* Pb6ZnSTe6 in R3m: r2SCAN (remark: doubtful: the cells may differ in a second way, such as a distortion that only some of them made, so their differences needn't come from the stated change) volume 32 Å³/atom
* ordered PbSe0.8Te0.2 in R3m, rhombohedral: HSE06 volume 40 Å³/atom
* VOCl2Br in C2/m: HSE06+D3(BJ) volume 21 Å³/atom
* Nb in Im-3m, -1% biaxial strain in the (001) plane: EAM (force field) volume 18 Å³/atom; vs lab value: unstrained Nb (Im-3m): volume 17.98 Å³/atom (diffraction)
* CaPd2Sb in R-3m, rhombohedral: PBEsol volume 21 Å³/atom
* FrK3I4 in Cmmm: r2SCAN volume 49 Å³/atom
* Li2TlAlSe4 in I-4, tetragonal, -3% equibiaxial strain in (001): MS2 volume 24 Å³/atom
* Cs2Na3LiBiAs in Pm, monoclinic: r²SCANh volume 36 Å³/atom
* LaAuSO2 in P21, monoclinic: r2SCAN volume 20 Å³/atom
* HfTi2Ir9 in P-3m1, trigonal: TM volume 14 Å³/atom
* SrSn2Te3 in P-3m1, trigonal: r2SCAN volume 34 Å³/atom
* ordered Sn0.5Ge0.5 in Pmm2, orthorhombic: GFN1-xTB (tight binding) volume 28 Å³/atom
* ordered Si0.5Ge0.125Sn0.375 in P2, monoclinic: LDA volume 25 Å³/atom
* WRhPt in Imm2: r²SCAN+SOC volume 15 Å³/atom
* V3GeS8 in Immm: MACE-MPA-0 (machine-learned potential) volume 18 Å³/atom
* SrPtSb-type BaPtAs: r2SCAN volume 26 Å³/atom
* Ag2GaInS4 in I-4, tetragonal: PBEsol volume 22 Å³/atom
* Ba2Ga in I4/mcm, tetragonal: LDA volume 39 Å³/atom
* Al2NP in P3m1, trigonal, at p = 7.5 GPa: vdW-DF3-opt1 volume 14 Å³/atom
* Ti2NiAl3 in R-3m: LDA volume 14 Å³/atom
* CaO in P63/mmc, hexagonal, +0.75% equibiaxial strain in (0001): PBEsol volume 14 Å³/atom; vs lab value: unstrained CaO (Fm-3m): volume 13.91 Å³/atom (diffraction)
* GdRh2In in I4/mmm, tetragonal: PBEsol volume 18 Å³/atom
* KLiMgTe2 in P3m1: LDA+U volume 29 Å³/atom
* Na2TiTeO6 in Fm-3m: PBEsol volume 11 Å³/atom